{"compound": "monoclinic yttrium tantalate", "space_group": "P21, no. 4", "system": "(100) facet, 15.3 Å film", "method": "HSE06@PBE", "VBM depth below vacuum [eV]": 7.98}
{"compound": "rutile stannic oxide", "space_group": "P42/mnm, no. 136", "system": "(100) facet, 12.1 Å film", "method": "HSE06@PBE", "VBM depth below vacuum [eV]": 9.29, "expt.": "SnO2 (P42/mnm): ionisation energy 8.6 eV"}
{"compound": "monoclinic InGa2AlP4", "space_group": "Cm, no. 8", "system": "(010) facet, 7.9 Å film", "method": "PBE0@PBE", "VBM depth below vacuum [eV]": 6.23}
{"compound": "cuprite (copper(I) oxide)", "system": "(111) facet, 7.3 Å film", "method": "LDA", "VBM depth below vacuum [eV]": 5.22, "expt.": "ionisation energy 5.62 eV (cuprite, simple cubic, (111) face, 300 K, photoemission with 6 eV laser light)"}
{"compound": "rhombohedral Ca2SeTe", "space_group": "R-3m, no. 166", "system": "(11-20) facet, 8.7 Å film", "method": "PBE", "VBM depth below vacuum [eV]": 4.51}
{"compound": "2H-SiGe", "system": "(11-20) facet, 3.9 Å film, hydrogen-capped", "method": "HSE06@PBE", "VBM depth below vacuum [eV]": 5.92}
{"compound": "monoclinic HfSnS4", "space_group": "P2/m, no. 10", "system": "sheet, 1 layer", "method": "HSEsol", "VBM depth below vacuum [eV]": 7.24}
{"compound": "orthorhombic W2S3Se", "space_group": "Pmn21, no. 31", "system": "sheet, 2 layers", "method": "HSE03", "remark": "doubtful", "VBM depth below vacuum [eV]": 5.07}
{"compound": "rhombohedral Si2GeSn", "space_group": "R3m, no. 160", "system": "(11-20) facet, 4.1 Å film, hydrogen-capped", "method": "HSE06", "VBM depth below vacuum [eV]": 5.39}
{"compound": "cubic platinum(IV) sulfide", "space_group": "Pa-3, no. 205", "system": "(001) facet, 8.7 Å film", "method": "r2SCAN", "remark": "doubtful: the cells may differ in a second way, such as a distortion that only some of them made, so their differences needn't come from the stated change", "VBM depth below vacuum [eV]": 5.54}
{"compound": "monoclinic SnGeSb2Te5", "space_group": "Cm, no. 8", "system": "(010) facet, 6.1 Å film", "method": "PBEsol", "VBM depth below vacuum [eV]": 4.38}
{"compound": "orthorhombic Pt3NiS4", "space_group": "Pmmm, no. 47", "system": "(110) facet, 6.0 Å film", "method": "PBE", "VBM depth below vacuum [eV]": 5.44}
{"compound": "Ge3S5Se", "system": "sheet", "method": "PBE", "remark": "doubtful", "VBM depth below vacuum [eV]": 6.36}
{"compound": "CdCl2-type CdBr2", "space_group": "R-3m", "system": "sheet, 1 layer", "method": "r2SCAN+D4", "VBM depth below vacuum [eV]": 7.60}
{"compound": "trigonal lanthanum oxyselenide", "space_group": "P-3m1, no. 164", "system": "(11-20) facet, 8.1 Å film", "method": "HSE06@PBE", "VBM depth below vacuum [eV]": 4.71}
{"compound": "monoclinic Al6P2As3Sb", "space_group": "Cm, no. 8", "system": "(010) facet, 6.1 Å film", "method": "r2SCAN", "VBM depth below vacuum [eV]": 5.53}
{"compound": "trigonal Cd2SSe", "space_group": "P3m1, no. 156", "system": "(11-20) facet, 8.4 Å film", "method": "MS2", "VBM depth below vacuum [eV]": 6.14}
{"compound": "YN", "system": "(001) film, about 15 Å thick", "method": "SCAN", "VBM depth below vacuum [eV]": 3.36}
{"compound": "orthorhombic InGaAlAs3", "space_group": "Imm2, no. 44", "system": "(010) facet, 8.3 Å film", "method": "HSE06@PBE", "VBM depth below vacuum [eV]": 5.37}
{"compound": "monoclinic SnGeS2Se2", "space_group": "Pm, no. 6", "system": "sheet, 1 layer", "method": "PBE+D3(BJ)", "remark": "doubtful", "VBM depth below vacuum [eV]": 6.10}
{"compound": "phosphorus", "system": "substitutional antimony impurity (SbP) in a sheet, 3.12% Sb", "method": "WC", "remark": "doubtful", "VBM depth below vacuum [eV]": 5.96}
{"compound": "tetragonal Sr2ZrSnO6", "space_group": "P4/mbm, no. 127", "system": "(100) facet, 8.7 Å film", "method": "rev-vdW-DF2", "VBM depth below vacuum [eV]": 6.16}
{"compound": "cubic cesium chloride", "space_group": "Pm-3m, no. 221", "system": "(110) facet, 14.0 Å film", "method": "LDA", "VBM depth below vacuum [eV]": 5.68, "expt.": "CsCl (Pm-3m): ionisation energy 7.71 eV (photoelectric threshold)"}
{"compound": "monoclinic Mo2S3Se", "space_group": "P21/m, no. 11", "system": "sheet, 1 layer", "method": "optB88-vdW", "remark": "doubtful", "VBM depth below vacuum [eV]": 5.89}
{"compound": "orthorhombic Cd2Hg3SeTe4", "space_group": "Imm2, no. 44", "system": "(100) facet, 9.1 Å film", "method": "PBE+D3(BJ)", "VBM depth below vacuum [eV]": 5.09}
{"compound": "tetragonal YSc2InN4", "space_group": "I-4m2, no. 119", "system": "(100) facet, 6.9 Å film", "method": "PBEsol", "VBM depth below vacuum [eV]": 3.76}
{"compound": "monoclinic In2GaAlSb4", "space_group": "Cm, no. 8", "system": "(010) facet, 6.8 Å film", "method": "PBE", "VBM depth below vacuum [eV]": 4.68}
{"compound": "tetragonal platinum monosulfide", "space_group": "P42/mmc, no. 131", "system": "(101) facet, 12.1 Å film", "method": "WC", "VBM depth below vacuum [eV]": 5.43}
{"compound": "4H-SnS2", "space_group": "P63mc", "system": "sheet, 2 layers", "method": "r2SCAN+D3(BJ)", "VBM depth below vacuum [eV]": 7.04, "expt.": "SnS2 (P-3m1): ionisation energy 6.44 eV (single crystal, 300 K, slight surface contamination, possible band bending, XPS)"}
{"compound": "trigonal TiSiC2", "space_group": "P3m1, no. 156", "system": "(11-20) facet, 8.1 Å film", "method": "RPBE", "VBM depth below vacuum [eV]": 4.18}
{"compound": "rock-salt sodium hydride", "system": "(001) facet, 7.2 Å film", "method": "PBE", "VBM depth below vacuum [eV]": 4.16}
{"compound": "rock-salt rubidium bromide", "space_group": "Fm-3m, no. 225", "system": "(110) facet, 19.4 Å film", "method": "PBEsol", "VBM depth below vacuum [eV]": 5.49}